Calculated properties

According to PBEsol, YInN2 (Cm) has a ρ_calc of 7.164 g/cc, a mean distance to the closest neighbouring atom of 2.336 Å, a lattice parameter a of 17.23 Å, a lattice parameter b of 3.396 Å, a c lattice constant of 5.846 Å and an interaxial angle β in the conventional cell of 109.6 °.
According to r²SCAN, BaSrSn2Se6 (Imm2) has a ρ_calc of 5.348 g/cc, a mean distance to the closest neighbouring atom of 2.799 Å, a lattice parameter a of 7.358 Å, a lattice parameter b of 10.49 Å, a c lattice constant of 7.530 Å and an average Se-site bond length (2 nearest neighbors) of 2.712 Å.
According to PBEsol, BaZnCd2O4 (P4/mmm) has a ρ_calc of 6.745 g/cc, a mean distance to the closest neighbouring atom of 2.286 Å, a lattice parameter a of 4.291 Å, a c lattice constant of 6.573 Å and an average Zn-site bond length (8 nearest neighbors) of 2.595 Å.
According to LDA, AgZn (R-3m) has a ρ_calc of 9.695 g/cc, a mean distance to the closest neighbouring atom of 2.711 Å, a lattice parameter a of 2.808 Å, a c lattice constant of 13.04 Å and an average Ag-site bond length (12 nearest neighbors) of 2.759 Å.
According to r2SCAN+D3(BJ), MoTaSe2Te2 (P3m1) has a ρ_calc of 8.056 g/cc, a mean distance to the closest neighbouring atom of 2.630 Å, a lattice parameter a of 3.494 Å, a c lattice constant of 13.45 Å and an average Ta-site bond length (6 nearest neighbors) of 2.679 Å.
According to PBEsol, LiPbSn (P6_3/mmc) has a ρ_calc of 7.198 g/cc, a mean distance to the closest neighbouring atom of 3.092 Å, a lattice parameter a of 5.279 Å, a c lattice constant of 6.363 Å and an average Sn-site bond length (11 nearest neighbors) of 3.285 Å.
When ZrSnTe (P4/nmm) is measured, the density is 7.826 g/cm³ (tetragonal, calculated from X-ray cell) and a = 4.061, c = 8.705 Å (single crystal, 300 K, single-crystal X-ray diffraction). According to PBE, ZrSnTe (P4/nmm) has a ρ_calc of 7.565 g/cc, a mean distance to the closest neighbouring atom of 3.020 Å, a lattice parameter a of 4.104 Å, a c lattice constant of 8.797 Å and an average Sn-site bond length (8 nearest neighbors) of 3.002 Å.
In the lab, In (distorted ccp, I4/mmm) shows a density of 7.31 g/cm³. At the PBEsol level, In (Fm-3m) shows a ρ_calc of 7.464 g/cc, a mean distance to the closest neighbouring atom of 3.306 Å, a lattice parameter a of 4.675 Å and a shortest interatomic distance involving In of 3.306 Å.
According to PBE, Pd3Bi2S2 (C2/m) has a ρ_calc of 8.717 g/cc, a mean distance to the closest neighbouring atom of 2.489 Å, a lattice parameter a of 11.96 Å, a lattice parameter b of 8.484 Å, a c lattice constant of 8.403 Å and an interaxial angle β in the conventional cell of 134.3 °.
According to PBEsol, HfW3Si4 (Pmm2) has a ρ_calc of 11.52 g/cc, a mean distance to the closest neighbouring atom of 2.543 Å, a lattice parameter a of 3.091 Å, a lattice parameter b of 7.637 Å, a c lattice constant of 5.145 Å and an average Hf-site bond length (12 nearest neighbors) of 2.852 Å.
According to PBEsol, Ca2TiRuO6 (Pmm2) has a ρ_calc of 4.705 g/cc, a mean distance to the closest neighbouring atom of 2.013 Å, a lattice parameter a of 3.833 Å, a lattice parameter b of 7.760 Å, a c lattice constant of 3.857 Å and an average Ca-site bond length (12 nearest neighbors) of 2.736 Å.
At the PBEsol level, BaBiS2Br (I4mm) shows a ρ_calc of 5.183 g/cc, a mean distance to the closest neighbouring atom of 2.912 Å, a lattice parameter a of 4.688 Å, a c lattice constant of 14.29 Å and an average S-site bond length (2 nearest neighbors) of 2.646 Å.
At the PBEsol level, PbSi5C3Ge3 (P3m1) shows a ρ_calc of 5.376 g/cc, a mean distance to the closest neighbouring atom of 2.214 Å, a lattice parameter a of 3.071 Å, a c lattice constant of 22.75 Å and an average Pb-site bond length (10 nearest neighbors) of 3.162 Å.
At the PBE+D3(BJ) level, Sn3ZnO4 (Fmm2) shows a ρ_calc of 5.894 g/cc, a mean distance to the closest neighbouring atom of 2.081 Å, a lattice parameter a of 7.364 Å, a lattice parameter b of 8.024 Å and a c lattice constant of 9.260 Å.
According to PBE, MoVSi2 (Cmmm) has a ρ_calc of 6.088 g/cc, a mean distance to the closest neighbouring atom of 2.489 Å, a lattice parameter a of 3.290 Å, a lattice parameter b of 4.441 Å, a c lattice constant of 7.582 Å and an average Mo-site bond length (12 nearest neighbors) of 2.757 Å.
At the r²SCAN level, SnSi7 (Amm2) shows a ρ_calc of 3.011 g/cc, a mean distance to the closest neighbouring atom of 2.381 Å, a lattice parameter a of 3.939 Å, a lattice parameter b of 7.895 Å, a c lattice constant of 11.18 Å and an average Sn-site bond length (4 nearest neighbors) of 2.521 Å.